First-principles data

HgGaAlS₃Se in P1 (-2% biaxial strain parallel to (010)) was studied in HSE06 hybrid DFT, where its calculated band gap equals 2.53 eV.

Within HSE12s, Ag₄Ta₂AsPO₁₂ in P1 is found to have a calculated band gap of 3.76 eV.

FeC₂N₂S₂ in C2/m (uniaxial strain ∥ [100]: +0.75%) was studied in HSE06 hybrid DFT (remark: not the ground state), where its calculated band gap equals 2.57 eV. Measurements on unstrained FeC2N2S2 (C2/m) find a band gap of 3.2 eV (powder, diffuse reflectance).

Within r²SCAN+rVV10, PbSc₂RuO₆ in R3 (+1% biaxial strain parallel to (0001)) (remark: doubtful: the gap is so narrow that the bands may be crossed or inverted) is found to have a calculated band gap of 0.03 eV.

Within WC, anti-CdI2-type tantalum hemicarbide (applied [11-20]–[1-100] shear of +1.2%) is found to have a calculated band gap of 0.00 eV. As measured, unstrained Ta2C (P-3m1) has a band gap of 0 eV (a metal, no gap).

BaSr₅SSe₃Te₂ in Cm (uniaxial strain ∥ [100]: -2.4%) was studied in DD-RSH-CAM, where its calculated band gap equals 3.24 eV.

HfGa₇ in Fm-3m was studied in HSE06 hybrid DFT, where its calculated band gap equals 0.00 eV.

rock-salt cesium fluoride was studied in rSCAN, where its calculated band gap equals 6.09 eV. Measurements on it find a band gap of 9.9 eV.

Rh₅Au in P4/mmm was studied in r²SCAN+rVV10, where its calculated band gap equals 0.00 eV.

Within HSE12, TiW₂Nb₃C₃ in R3 is found to have a calculated band gap of 0.00 eV.

Within HSEsol, Ba₂Sr₂SSe₃ in Pmmm is found to have a calculated band gap of 2.89 eV.

Sc₅Al₂N₇ in R-3m ((0001)-plane biaxial strain: +1.5%, cell clamped out of plane) was studied in DFT (PBEsol), where its calculated band gap equals 0.21 eV.

magnesite (MgCO3) in R-3c (-4.5% uniaxial strain along [1-100], other dimensions held) was studied in HSE06 hybrid DFT, where its calculated band gap equals 7.07 eV.

Within HSE06 hybrid DFT, AlIn₂P₃ in P6₃22 is found to have a calculated band gap of 0.00 eV.

Within HSE06 hybrid DFT, BeZnTe2 in R3m is found to have a calculated band gap of 2.56 eV.

MgCdSSe in Pmm2 was studied in HSE03, where its calculated band gap equals 2.43 eV.

Within HSE06 hybrid DFT, ZrSn₃S₆Se₂ in R-3m is found to have a calculated band gap of 1.27 eV.

Within HSE06 hybrid DFT, MnHfO3 in R-3 (on the lattice of MnPtO3) is found to have a calculated band gap of 4.70 eV.

Ta2CrIr in P4/mmm (-3.6% biaxial strain in the (001) plane) was studied in r2SCAN meta-GGA, where its calculated band gap equals 0.00 eV.

Within HSE06 hybrid DFT, AlB3N3As in R3m is found to have a calculated band gap of 0.00 eV.

Within evGW@r²SCAN, indium niobate (InNbO₄) in F-43m is found to have a calculated band gap of 7.68 eV.

Si₃Ge₂Sn in I-4m2 (uniaxial strain ∥ [001]: -2.4%) was studied in HSE06 hybrid DFT, where its calculated band gap equals 0.64 eV.

In₄S₂Te₃Se in P1 (-2% biaxial strain parallel to (010)) was studied in HSE06 hybrid DFT, where its calculated band gap equals 1.83 eV.

ordered Mg₀.₂Cd₀.₈Se in R3m (-2.4% biaxial strain parallel to (0001)) was studied in HSE06 hybrid DFT, where its calculated band gap equals 1.70 eV.

LaScN₂ in R3m was studied in HSE03, where its calculated band gap equals 0.41 eV.

V₃SnC₂ in P6₃/mmc (using the V₃AlC₂ cell parameters) was studied in HSE06 hybrid DFT, where its calculated band gap equals 0.00 eV.

Within r2SCAN meta-GGA, MnGaSi in I4/mmm (+2% biaxial strain parallel to (001)) is found to have a calculated band gap of 0.00 eV.

Within HSE06 hybrid DFT, TiNb2Fe2Pd in I4mm is found to have a calculated band gap of 0.00 eV.

Within DFT-LDA, MgZnHgCl₆ in Cm is found to have a calculated band gap of 2.46 eV.

Sr₆Bi₃IBr₂ in C2/m ((001)-plane biaxial strain: +4.5%, cell clamped out of plane) was studied in HSE06 hybrid DFT, where its calculated band gap equals 1.35 eV.

ditungsten boride (W₂B) in I4/mcm ((110)-plane biaxial strain: +1.5%, cell clamped out of plane) was studied in HSE06 hybrid DFT, where its calculated band gap equals 0.00 eV. Measurements on unstrained W2B (I4/mcm) find a band gap of 0 eV (a metal, no gap).

Within vdW-DF-C09, RbLiCdF6 in P312 is found to have a calculated band gap of 0.00 eV.